According to vdW-DF3-opt2, Hg3ZnS4 [Amm2] (at 2 GPa) has an atomic volume of 23.7 Å³/atom.
According to WC, Nb$_{3}$Ru [Fm-3m, #225] has an atomic volume of 16.3 Å³/atom.
At the SevenNet-l3i5 (machine-learned potential) level, Mn$_{2}$AlGe [I4mm, #107] (uniaxial [110] strain of +2%) shows an atomic volume of 14.3 Å³/atom.
At the r2SCAN level, La2 Mg1 N1 Tl1 [P4/mmm, #123] shows an atomic volume of 24.0 Å³/atom.
At the PBEsol level, SnIrF$_{6}$ [R-3, #148] (remark: doubtful) shows an atomic volume of 15.0 Å³/atom.
According to HSE06, CaMg$_{3}$Rh$_{4}$N$_{4}$ [I4/mmm, #139] has an atomic volume of 13.2 Å³/atom.
At the r2SCAN level, ordered In$_{0.6}$Ga$_{0.4}$As [R3m, #160] shows an atomic volume of 26.2 Å³/atom.
According to r2SCAN, NaPbIrH$_{6}$ [P3m1, #156] has an atomic volume of 11.8 Å³/atom.
According to PBEsol, zinc-blende CdSe (biaxially strained by -1.2% in the (110) plane) has an atomic volume of 27.9 Å³/atom. As measured, unstrained CdSe (P63mc) has a volume of 28.05 Å³/atom (diffraction).
At the r2SCAN level, LaCuSi [P6$_{3}$/mmc, #194] shows an atomic volume of 21.5 Å³/atom. In experiments on it, the volume is 21.41 Å³/atom (diffraction).
At the PET-MAD-S 1.6 (machine-learned potential) level, Ge$_{2}$SiN$_{4}$ [R3m, #160] shows an atomic volume of 9.3 Å³/atom.
At the MS-B86bl level, CsKSe [P4/nmm, #129] shows an atomic volume of 43.4 Å³/atom.
According to SG4, Ba$_{2}$CoPdN [P4/mmm, #123] has an atomic volume of 21.9 Å³/atom.
According to LDA, ScAuIn [F-43m, #216] has an atomic volume of 21.7 Å³/atom.
According to SOGGA11-X, ordered HgS$_{0.5}$Te$_{0.5}$ [P-4m2, #115] has an atomic volume of 31.3 Å³/atom.
According to EAM (force field), CuAl2 [P21/m] has an atomic volume of 15.2 Å³/atom. When CuAl2 (I4/mcm) is measured, the volume is 14.96 Å³/atom (diffraction).